First-principles data

| Formula | Symmetry | System | Functional | Remark | Theoretical smallest direct gap [eV] | measured |
|---|---|---|---|---|---|---|
| KNaTeBr6 | P312 | (11-20) facet, 14.7 Å film | HISS | - | 2.479 | - |
| TiMo2S6 | Cm | - | HSE06+D3(BJ) | doubtful | 0.567 | - |
| pyrite-type GeN2 | Pa-3 | (001) surface, 4.7 Å film | HSE06 | - | 3.062 | - |
| RbHg2InTe4 | I222 | (010) facet, 13.2 Å film | HSE06 | - | 2.447 | - |
| MgZn2O3 | Cc | (010) facet, 4.8 Å film | HSE06 | - | 3.434 | MgZn2O3 (alloy, P63mc): band gap 3.99 eV (film, optical transmission) |
| ordered InP0.8Sb0.2 | Imm2 | (010) facet, 10.6 Å film | HSE06 | - | 1.090 | - |
| Fr2PtH2 | I4/mmm | (100) facet, 8.8 Å film | HSE06 | - | 1.548 | - |
| LiGaSi | F-43m | (110) facet, 16.4 Å film | HISS | doubtful: the gap is so narrow that the bands may be crossed or inverted | 0.522 | - |
| CsO2Cl | Cmcm | - | PBEsol | - | 2.633 | - |
| Cs2RuO2Cl4 | I4/mmm | (100) facet, 14.5 Å film | HISS+SOC | - | 3.744 | - |
| YScN2 | I41/amd | (110) facet, 13.3 Å film | r²SCAN | - | 1.081 | - |
| α-lithium magnesium nitride | F-43m | (110) facet, 7.0 Å film | HSE06 | - | 2.252 | bulk LiMgN (alloy, Fm-3m): band gap 3.2 eV (photoacoustic spectroscopy) |